Simulation summary

trigonal Ti2HfC3 (P3m1) was studied in MACE-MPA-0 (machine-learned potential), where its enthalpy of formation equals -0.2 eV/atom.
Within r²SCAN, orthorhombic Nb2TaN3 (Imm2) (remark: doubtful: two programs disagree under PBEsol) is found to have an enthalpy of formation of -1.3 eV/atom.
rhombohedral Sn2ZrSe6 (R-3) was studied in optB88-vdW (remark: doubtful: it includes the strain energy of another functional's geometry), where its enthalpy of formation equals -0.6 eV/atom.
LiRhSe2 (P-3m1) was studied in PBEsol, where its enthalpy of formation equals -0.8 eV/atom.
Within PET-MAD-S 1.6 (machine-learned potential), trigonal InGa2PBi2 (P3m1) is found to have an enthalpy of formation of -0.1 eV/atom.
KAgTiF6 (P312) was studied in PBEsol, where its enthalpy of formation equals -2.8 eV/atom.
Within HSE06, Mg3BeSe2Te2 (R3m) is found to have an enthalpy of formation of -1.0 eV/atom.
cubic AgCdZr6 (Pm-3) was studied in r²SCAN+SOC, where its enthalpy of formation equals -0.1 eV/atom.
Li2SnF6 (P-31m) was studied in HSE06 (remark: doubtful: it includes the strain energy of another functional's geometry), where its enthalpy of formation equals -2.9 eV/atom.
tetragonal LaBa3 (I4/mmm) was studied in LDA, where its enthalpy of formation equals 0.1 eV/atom.
orthorhombic AlNaCs2Br3F3 (Fmm2) was studied in MS0, where its enthalpy of formation equals -2.4 eV/atom.
monoclinic Ni4CaS4O4 (C2/m) was studied in LDA (remark: doubtful: it includes the strain energy of another functional's geometry), where its enthalpy of formation equals -1.0 eV/atom.
Within HSE06, hexagonal MoHgN2 (P6_3mc) is found to have an enthalpy of formation of 0.2 eV/atom.
orthorhombic AlGa2In3Sb6 (Pmm2) was studied in r²SCAN+D3(BJ)-ATM, where its enthalpy of formation equals -0.2 eV/atom.
cubic Ti4RuBe3 (Im-3m) was studied in LDA (remark: doubtful: it includes the strain energy of another functional's geometry), where its enthalpy of formation equals -0.2 eV/atom.
Within HSE06, cubic RuZrTe (F-43m) is found to have an enthalpy of formation of -1.0 eV/atom.
MgScIrRh (F-43m) was studied in mBEEF, where its enthalpy of formation equals -0.8 eV/atom.
cubic Ni2HfMg (Fm-3m) was studied in HSE06, where its enthalpy of formation equals -0.3 eV/atom.
cubic Cu3Mo (Pm-3m) was studied in r²SCAN (remark: not the ground state), where its enthalpy of formation equals 0.5 eV/atom.
cubic ordered Mg2Si0.5Ge0.5O4 (F-43m) was studied in r²SCAN+D3(BJ)-ATM, where its enthalpy of formation equals -2.8 eV/atom.
Within r²SCAN+D3(BJ), monoclinic NbW2S3Se3 (Cm) is found to have an enthalpy of formation of -0.9 eV/atom.
orthorhombic SnTiTe4 (P222_1) was studied in PET-MAD-S 1.6 (machine-learned potential), where its enthalpy of formation equals -0.4 eV/atom.
Within PBEsol, orthorhombic GaMg2Si (Amm2) is found to have an enthalpy of formation of -0.1 eV/atom.
As measured, AuSn2 (Pbca) has a formation enthalpy of -42.5 kJ/mol (by solution calorimetry). AuSn2 (Fm-3m) was studied in RPA@r²SCAN, where its enthalpy of formation equals 0.0 eV/atom.